At the vdW-DF-C09 level, a neutral Te vacancy (VTe) (next to 4 Cd) in magnesium cadmium zinc telluride Mg2Cd2ZnTe5 (I-4m2, #119) (50-atom supercell, elemental reference states) (remark: doubtful: it includes the strain energy of another functional's geometry) shows a defect formation enthalpy ΔH_f of 2.56 eV.

According to HSE06, the (010) surface of Ba3CuIn (C2/m) (8.6 Å film) has a work function of 2.16 eV.

According to optB88-vdW, the (100) surface plane of zirconium niobium antimonide ZrNbSb (Pnma, #62) (7.3 Å thick film) (remark: doubtful: it includes the strain energy of another functional's geometry) has a surface energy of 2.14 J/m^2.

At the TM level, In2GaAlN2P2 (Pm, #6) (remark: doubtful: it includes the strain energy of another functional's geometry) shows a ΔE_mix vs. R3m Ga3AlN2P2 and R3m In3AlN2P2 of -12.37 meV per atom.

At the HSE06 level, a Pb-for-Tl substitution (PbTl) in rubidium thallium iodide RbTlI2 (R-3m, #166) (1 of 7 replaced) (remark: doubtful) shows a largest local spin magnetic moment μ_spin of 0.508 μB.

At the PBEsol level, a neutral Ni-on-Sn antisite defect (NiSn) in Hf2Ni9Sn intermetallic (P4/mmm, #123) (48-atom supercell) shows a mean radial shift ⟨Δr⟩ of the defect's first neighbours (negative if inward) of -0.078 angstrom and a maximum host-atom displacement of 0.081 angstrom.

At the PBEsol level, the (10-10) surface plane of YCuIn intermetallic (P-62m, #189) (12.9 Å thick film) shows a work function of 3.38 eV.

According to PBEsol, pentavanadium octasulfide (C2/m, #12) has an electronic density of states near the Fermi level (within about 0.4 eV) of 0.662 states/eV per atom, a near-E_F spin polarization of 18.44 % and a largest local spin magnetic moment μ_spin of 1.361 μB. In the lab, V5S8 (C2/m) shows an ordered moment of 1.5 μB (for V, neutron diffraction).